DFT results

With r²SCAN, we obtain for GaPt2Sc2(100) in Immm (4.2 Å thick film) an electron work function of 4.0 eV. Calculations on VP4(001) in C2/m (14.6 Å thick film) with r2SCAN+rVV10 yield an electron work function of 5.4 eV. Calculations on AgV4S8(001) in I-4m2 (14.4 Å thick film) with PBEsol yield an electron work function of 5.4 eV. With rev-vdW-DF2, we obtain for PdRuGeSi(100) in Pmn21 (9.4 Å thick film) an electron work function of 4.9 eV. With PBEsol, we obtain for Ti6N in P-31m a density of states within about 0.4 eV of the Fermi energy of 0.963 states/eV per atom. Calculations on Sc3RuGa2Al3 in P-62m with PBEsol yield a C33 of 183.0 GPa, a C44 of 86.57 GPa, a ν_H of 0.237, a speed of sound (longitudinal, polycrystalline) of 6.349 km s⁻¹, a speed of sound (shear waves, polycrystal) of 3.727 km s⁻¹ and a θ_D^el of 475.8 K. With r²SCAN, we obtain for HfSc4Mg3(110) in P4/mmm (6.8 Å thick film) a density of states within about 0.2 eV of the Fermi energy of 1.325 states/eV per atom. Calculations on ZnSiO3 in R3m with MACE-MPA-0+D3(BJ) (machine-learned potential) yield a VRH shear modulus G of 63.40 GPa, an E_Hill of 171.4 GPa, a C11 of 247.2 GPa, a C12 of 182.6 GPa, a C13 of 117.4 GPa and a C33 of 415.6 GPa. Calculations on the (11-20) surface of BaReF6 in R-3m (11.2 Å film) with r2SCAN+rVV10 yield a net spin moment of 0.4 μB/atom. Calculations on substitutional Sr on the Ca site in BiPd6Ca in P4/mmm (1/4 substitution) with PBEsol yield a ΔE_sub of 0.7 eV. With LDA+U, we obtain for Cu substituting for Mg in BaMgF4 in Cmc21 (1 in 4) a net magnetic moment of the simulation cell (spin only) of 1 μB and a largest local magnetic moment (spin contribution) of 0.795 μB. Calculations on RuMoNb3(010) in Cmcm (16.1 Å thick film) with vdW-DF-cx yield a density of states within about 0.2 eV of the Fermi energy of 0.908 states/eV per atom. Calculations on the (0001) surface of Ir3Al4 in R-3m (6.7 Å film) with r²SCAN (remark: doubtful) yield an electron work function of 4.5 eV. With HSE06, we obtain for Se substituting for As in Ga4NPAs2 in P-4m2 (1 in 8) a calculated largest spacing between adjacent energy levels near the Fermi level of 0.620 eV and a calculated energy gap between occupied and unoccupied states of 0.000 eV. Calculations on Cl substituting for S (site 1 of 8) in Hf2ZrNbS8 in P3m1 (1 in 32) with rVV10 yield a ΔE_sub of -0.1 eV. Calculations on Sr2Zn2BiAsF2 in Imma with HSE06 yield a calculated E_gap of 1.0 eV. Calculations on substitutional In on the Ag site in Ag2Ba in Cmmm (1/16 substitution) with LDA yield a density of states within about 0.4 eV of the Fermi energy of 0.475 states/eV per atom. Calculations on GeCu2O4 in C2/c with BEEF-vdW yield a largest local magnetic moment (spin contribution) of 0.581 μB. In the lab, GeCu2O4 (I41/amd) shows an ordered moment of 0.89 μB (for Cu, roughly, at 2 K, by neutron diffraction, on a powder). With r²SCAN, we obtain for HoRbS2(11-20) in R-3m (6.0 Å thick film) (remark: not the ground state) an ionization energy of 4.3 eV. Calculations on BiMgO3 in R-3 with r²SCAN yield a lattice constant a of 5.568 Å and a c-axis lattice parameter of 15.05 Å. With HSE03+SOC, we obtain for the (110) surface of Rb2TaF2Br4 in C2/m (17.8 Å film) an electron work function of 3.8 eV. With PBEsol, we obtain for CoRuMnV(110) in F-43m (4.1 Å thick film) (remark: doubtful) a surface formation energy of 2.6 J/m^2. Calculations on substitutional La (12-fold site) in W in Pm-3n (12.5% La-doped) with r²SCAN yield a lattice constant a of 5.192 Å, a mean distance between the dopant and its 12 nearest neighbours of 2.927 Å and a ΔV/V (per-atom volumes) of 8.462 %. With MACE-MPA-0 (machine-learned potential), we obtain for In4CuAu in P4/mmm (remark: without LO-TO splitting) a highest-frequency Γ mode without LO–TO splitting of 136 cm^-1.